Calculations on rhombohedral ZnCoF<sub>6</sub> (space group R-3) with r2SCAN+U yield a mean atomic volume of 11.2 Å3/atom.
With r2SCAN, we obtain for trigonal Tl<sub>2</sub>PbS<sub>2</sub> (space group P-3m1) a mean atomic volume of 29.8 Å3/atom.
With r2SCAN, we obtain for hexagonal MnFeAl (space group P6<sub>3</sub>/mmc) a mean atomic volume of 13.4 Å3/atom.
Calculations on orthorhombic YBO<sub>3</sub> (space group Cmcm) with r2SCAN yield a mean atomic volume of 10.9 Å3/atom. Experiment gives YBO3 (Cmcm) a volume of 10.89 Å³/atom (diffraction).
With r2SCAN, we obtain for trigonal ZnSnN<sub>2</sub> (space group P3m1) a mean atomic volume of 12.2 Å3/atom.
Calculations on tetragonal ordered CaHg<sub>0.5</sub>Cd<sub>0.5</sub>S<sub>2</sub> (space group I-42m) with r2SCAN+rVV10 yield a mean atomic volume of 27.9 Å3/atom.
With r2SCAN, we obtain for orthorhombic Sc<sub>9</sub>Ni<sub>5</sub>Ge<sub>8</sub> (space group Immm) a mean atomic volume of 16.9 Å3/atom.
Calculations on zircon-type ScPO<sub>4</sub> with r2SCAN yield a mean atomic volume of 10.5 Å3/atom. Experimentally, it has a volume of 10.50 Å³/atom (diffraction).
Calculations on ZrNi3Zn9 (space group C2/m) with r2SCAN yield a mean atomic volume of 13.6 Å3/atom.
With r2SCAN+rVV10, we obtain for YVO3 (space group Pnma) a mean atomic volume of 11.1 Å3/atom. In the lab, YVO3 (Pnma) shows a volume of 11.14 Å³/atom (diffraction).
With r2SCAN, we obtain for triclinic InSe<sub>3</sub> (space group P1) a mean atomic volume of 30.5 Å3/atom.
Calculations on tetragonal Ca<sub>4</sub>MnTe<sub>5</sub> (space group I-4) with r2SCAN+rVV10 yield a mean atomic volume of 40.9 Å3/atom.
Calculations on cubic Zr<sub>3</sub>AlO (space group Pm-3m) with r2SCAN+rVV10 yield a mean atomic volume of 17.4 Å3/atom.
Calculations on orthorhombic Mg<sub>2</sub>Pd<sub>5</sub>Sn (space group Pbam) with r2SCAN yield a mean atomic volume of 15.8 Å3/atom.
Calculations on orthorhombic Ac<sub>3</sub>AlS<sub>6</sub> (space group Cmc2<sub>1</sub>) with r2SCAN+rVV10 yield a mean atomic volume of 28.2 Å3/atom.
Calculations on monoclinic Sc<sub>5</sub>Co<sub>2</sub> (space group C2/c) with r2SCAN yield a mean atomic volume of 19.6 Å3/atom.